Compound	Space group	Case	experiment	Theory	Remark	Result
wurtzite Si0.5Ge0.5	-	ε_[1-100] = -2%, uniaxial	-	PW91	-	ΔE vs. the undeformed cell 4.088 meV per atom; σ_uniaxial (tensile > 0) -2.964 GPa
Ba2SrTi3O9	Pmm2, #25	ε_[001] = -1.2%, uniaxial	-	GGA-PBE	-	largest Sr–ligand distance in the first coordination shell 3.453 Å; ⟨ε⊥⟩ 0.264 %
BaSrTi2O6	P4mm	-2% biaxial strain in the (110) plane	-	GGA-PBEsol	-	lattice constant a 3.914 Å; lattice parameter c 7.785 Å; density 5.805 g/cc; mean nearest-neighbour distance 2.097 Å; shortest bond length from O to its first coordination sphere 1.908 Å; largest O–ligand distance in the first coordination shell 1.980 Å
tetragonal perovskite BTO	-	P = 7.5 GPa	BaTiO3 (P4mm) at ambient pressure: volume = 12.85 Å³/atom (diffraction)	rigid-ion Morse (force field)	doubtful	average volume per atom 12.3 Å^3/atom
In2GaSeS3	P3m1, #156	ε = +4.5% along [11-20], all other strain components zero	-	LDA	-	density of states within about 0.2 eV of the Fermi energy 0.401 states/eV per atom
SrAl2ZrO6	I-42m, #121	P = 2.5 GPa	-	mBJ	-	hole effective mass mh* harmonically averaged over directions 1.150 m_0
MoFe	P4/mmm, #123	-	-	GGA-PBE	-	average volume per atom 13.6 Å^3/atom
L12 SiNi3	-	in the PtNi3 lattice	-	GGA-PBE	doubtful	density of states within about 0.2 eV of the Fermi energy 0.526 states/eV per atom
W2SO9	Cmmm	-	-	PET-OMAD-S (machine-learned potential)	-	average volume per atom 13.1 Å^3/atom
WMo3Te8	P-6m2	-	-	rVV10	-	incompressibility 40 GPa
ordered W0.5Mo0.5O3	Amm2, #38	strained +1.2% in shear between [100] and [010]	-	PET-OMAD-S (machine-learned potential)	-	ΔE vs. the undeformed cell 0.390 meV per atom; τ 0.723 GPa
LaBrCl2	Pm, #6	ε_[100] = -3%, uniaxial	-	PBE0@PBE	-	calculated Eg (direct) 6.928 eV
Cu3In	Pm-3m, #221	-	-	GGA-PBE	-	elastic constant C44 58.33 GPa; νH 0.355; longitudinal wave velocity of the polycrystalline aggregate 4.222 km s⁻¹; polycrystalline transverse sound velocity 2.002 km s⁻¹; θD^el 275.3 K
Y5Sb3	P63/mcm	-	-	LDA	-	density of states within about 0.4 eV of the Fermi energy 0.768 states/eV per atom
LiFeNbO4	Imma, #74	strained +4.5% in shear between [100] and [010]	-	vdW-DF-C09	-	magnetization M 0.57 μ_B/atom
rhombohedral germanium telluride	-	P = 6 GPa	GeTe (rhombohedral, R3m) at ambient pressure: highest zone-centre phonon = 123 cm⁻¹ (A1 mode, Raman)	r²SCAN	without LO-TO splitting	maximum zone-center phonon frequency (no LO-TO splitting) 134 cm^-1